PBE predicts that PbGe5 (C2/m) (-1.5% uniaxial strain along [100]) (remark: doubtful) has an E(ε) − E(0) of 1.499 meV atom⁻¹.
As measured, unstrained LaAlO3 (perovskite) has a band gap of 5.6 eV (d-state bandgap). r2SCAN predicts that cubic LaAlO3 (Pm-3m) (-2% biaxial strain in the (111) plane) has a calculated bandgap energy of 4.03 eV.
SevenNet-0 (machine-learned potential) gives ordered Hf$_{0.5}$Ti$_{0.5}$O$_2$ (I$\bar{4}$m2) (ε$_{biax}$ = -3% in the (100) plane) an atomic volume of 12.5 Å^3/atom.
PBEsol gives Mo$_3$Fe$_3$SnGe (Pm) (remark: doubtful: it includes the strain energy of another functional's geometry) a formation energy of 0.11 eV atom⁻¹.
In experiments on ZnSe (F-43m), the bulk modulus is 62.4 GPa. PBE+D3(BJ) predicts that zinc-blende ZnSe (F-43m) has a K$_0$ of 64 GPa.
SCAN predicts that NaNb4O5F (P4/mmm) (+2% biaxial strain in the (001) plane) has a density of states within about 0.4 eV of the Fermi energy of 0.206 states/eV per atom.
PET-MAD-S 1.6 (machine-learned potential) gives Ge$_2$BiSbTe$_5$ (Cm) an atomic volume of 32.7 Å^3/atom.
revPBE gives Ga$_3$B$_3$N$_5$As (P3m1) a calculated bandgap energy of 0.00 eV.
SevenNet-l3i5 (machine-learned potential) gives B20 ruthenium monosilicide a lowest ω$_{opt}$(Γ) (< 0 if imaginary) of 122.9 cm^-1.
PBEsol gives pyrochlore Y2Hf2O7 (Fd-3m) (at 4 GPa) a calculated bandgap energy of 3.10 eV.
PBE predicts that TiCuAl$_4$ (Amm2) has a d$_{max}$ from Ti to its first coordination shell of 2.866 Å.
In experiments on unstrained WSe2 (P63/mmc), the static permittivity is 9 (along c). PBE+D3(BJ) gives 2H-WSe2 (P63/mmc) (+0.5% biaxial strain in the (0001) plane) a static dielectric constant ε$_0$ of 13.3.